DFT results

crystal & space group & functional & cell volume per atom [Å^3/atom] & experimental value \\
\hline
Nb2MnRh3 & Cmmm & r2SCAN & 15.0 & - \\
Ge$_2$OF$_5$ & C2/m & r2SCAN & 11.4 & - \\
YAg$_2$O$_4$ & C2/c & r2SCAN & 12.6 & - \\
SrAg$_2$BiSb & P4/nmm & r2SCAN+rVV10 & 26.8 & - \\
CoNi$_7$Si$_8$ & P$\bar{1}$ & r2SCAN & 11.8 & - \\
La$_6$PtSe$_3$S$_2$ & C2/m & r2SCAN+rVV10 & 27.2 & - \\
MgPd$_2$Zn$_2$ & C2/m & r2SCAN & 14.7 & - \\
Cu15Au4Ge & P4/mmm & r2SCAN & 12.9 & - \\
Na$_2$Mn$_2$PaTe$_6$ & C2/m & r2SCAN+rVV10 & 30.4 & - \\
GaAlBi$_2$ & I$\bar{4}$2d & r2SCAN+rVV10 & 31.7 & - \\
In$_2$S$_3$ & C2/m & r2SCAN & 23.2 & In2S3 (R-3c): volume 21.83 Å³/atom (diffraction) \\
C$_{20}$H$_8$O$_6$ & I4$_1$md & r2SCAN+rVV10 & 10.4 & - \\
DyAl3 & R-3m & r2SCAN & 19.2 & - \\
Hf$_2$BBi & P6$_3$/mmc & r2SCAN & 19.2 & - \\
rhombohedral AsBr₆KNa₂ & R3 & r2SCAN+rVV10 & 30.8 & - \\
Mg$_5$RhPt$_6$ & Immm & r2SCAN & 15.3 & - \\
HfMnRh4Zn2 & P4/mmm & r2SCAN & 14.3 & - \\
Ag$_{11}$Sb$_3$ & Amm2 & r2SCAN & 19.1 & - \\
SrIn$_2$ & Imma & r2SCAN & 29.9 & - \\
TlCeF$_6$ & Fm$\bar{3}$m & r2SCAN & 22.9 & - \\
Ta$_3$VMo$_2$ & P4/mmm & r2SCAN & 16.5 & - \\
C12H8CoN8 & P-1 & r2SCAN+rVV10 & 10.1 & - \\
LaMg2Ru & Cmcm & r2SCAN & 23.3 & - \\
Pd$_3$Cu$_5$Au$_3$ & Cm & r2SCAN & 14.2 & - \\